Calculated properties

Calculations on Sb2B4O8(C2O4) (space group P-1) with r²SCAN+rVV10 yield a total magnetic moment per atom of 0.0 μB per atom. With r²SCAN+U, we obtain for CaSeO3 (space group R3c) an enthalpy of formation of -2.0 eV atom⁻¹. With r²SCAN, we obtain for TaMoO4 (space group I41md) a bulk modulus B of 232 GPa. With r²SCAN+rVV10, we obtain for MnGaAlTe₃Se (space group P1) an enthalpy of formation of -0.6 eV atom⁻¹. With r²SCAN, we obtain for KNiO₂ (space group C2/m) an enthalpy of formation of -1.3 eV atom⁻¹. With r²SCAN, we obtain for Ca₂Pd₂O₅ (space group Pnma) a total magnetic moment per atom of 0.0 μB per atom. Calculations on AgAsSe₃ (space group Pbca) with r²SCAN+rVV10 yield a total magnetic moment per atom of 0.0 μB per atom. Calculations on Gd2Si2O7 (space group P21/c) with r²SCAN (remark: the magnetic order is undecided) yield a total magnetic moment per atom of 0.0 μB per atom. With r²SCAN, we obtain for Hf₄Zr₃N (space group C2) a density of 10.31 g/cm³, an energy above the lowest-energy combination of other phases of 19 meV per atom, an E_coh of 6.44 eV atom⁻¹ and a N(EF) of 0.57 per eV per atom. Calculations on Zr5B3 (space group Cmcm) with r²SCAN yield a V/N of 16 Å^3/atom. With r²SCAN, we obtain for Nb₂V₄O₉ (space group Cc) (remark: the magnetic order is undecided) a total magnetic moment per atom of 0.0 μB per atom. Calculations on Fe₂AlSi (space group P2₁) (double counting: fixed, bands: pbesol, kelvin: 600) with PBEsol+DMFT at 600 K with a fixed double counting yield a magnetic-ion character at the poorer band edge in DMFT, set to 0 if gapless or if a wide band determines the gap of 0.00 %. When AlPO4 (P3221) is measured, the electronic permittivity is 2.32 (in the basal plane, optical value quoted from Weber's handbook). Calculations on AlPO4 (space group I41/amd) with r²SCAN yield an optical dielectric constant calculated with r2SCAN of 3.05. With r²SCAN+rVV10, we obtain for ZrSe₂S (space group P2₁/m) a density of 5.13 g/cm³, an energy above the lowest-energy combination of other phases of -14 meV per atom and an E_coh of 4.95 eV atom⁻¹. Calculations on ScGeF₇ (space group Imma) with r²SCAN+rVV10 yield a calculated bandgap energy of 6.5 eV. With r²SCAN, we obtain for SrIn2WTe6 (space group P-1) a V/N of 42 Å^3/atom.